Computed values

crystal & symmetry & case & functional & result & measured \\
\hline
zinc telluride & R3m & - & optB88-vdW & calculated smallest direct gap 1.232 eV & ZnTe (F-43m): band gap 2.26 eV \\
Mg$_{6}$S$_{2}$SeTe$_{3}$ & P3m1 & - & HSE06 hybrid DFT & calculated smallest direct gap 2.426 eV & - \\
Sb$_{2}$Se$_{2}$Te & R$\bar{3}$m & -2% uniaxial strain along [11-20] & HSE06+D3 & calculated smallest direct gap 0.849 eV; energy relative to the unstrained cell 2.461 meV/atom; uniaxial stress, positive in tension -1.365 GPa & - \\
Zn$_{3}$Ga$_{2}$Se$_{6}$ & R3 & -2% biaxial strain in the (10-10) plane & DFT (PBEsol) & calculated smallest direct gap 1.180 eV & - \\
Al$_{8}$C$_{2}$S$_{7}$O & Cm & +1.5% biaxial strain in the (010) plane, other dimensions held & HSE06 hybrid DFT & calculated smallest direct gap 3.108 eV; energy relative to the unstrained cell 3.296 meV/atom; mean in-plane stress, positive in tension 1.979 GPa & - \\
Pb$_{3}$SiO$_{5}$ & I4/mcm & - & HSE06 hybrid DFT & calculated smallest direct gap 2.865 eV & - \\
TiGeO$_{4}$ & I$\bar{4}$ & - & AM05 & calculated smallest direct gap 4.577 eV & - \\
W$_{2}$SO$_{5}$ & P4mm & +3.6% shear strain between [001] and [110] & WC & calculated smallest direct gap 0.327 eV & - \\
berndtite (tin disulfide) & P$\bar{3}$m1 & +2.4% shear strain between [1-100] and [11-20] & r²SCAN0 & calculated smallest direct gap 3.735 eV & unstrained SnS2 (P-3m1): smallest direct gap 2.88 eV (optical measurement) \\
alpha-Ga2O3 & R-3c & - & HSE06 hybrid DFT & calculated smallest direct gap 4.854 eV & smallest direct gap 5.32 eV (corundum) \\
LuMoN$_{3}$ & Ama2 & - & HSE06 hybrid DFT & calculated smallest direct gap 2.476 eV; hole mass (harmonic mean over directions) 0.778 m_e; median energy of the optical transitions 6.066 eV & - \\
W$_{4}$S$_{2}$Te$_{3}$Se$_{3}$ & Pm & - & r2SCAN meta-GGA & calculated smallest direct gap 1.232 eV & - \\
HgWO4 & I41/a & - & revPBE0 & calculated smallest direct gap 4.326 eV & - \\
Pb2Ti4O9F2 & C2/m & - & PBE0 & calculated smallest direct gap 4.777 eV & - \\
C$_{8}$H$_{16}$N$_{2}$O$_{8}$S$_{2}$ & P$\bar{1}$ & at 2 GPa & MS0 & calculated smallest direct gap 3.800 eV & - \\
C$_{4}$H$_{6}$N$_{6}$S$_{3}$ & C2/c & - & r²SCANh & calculated smallest direct gap 2.752 eV & - \\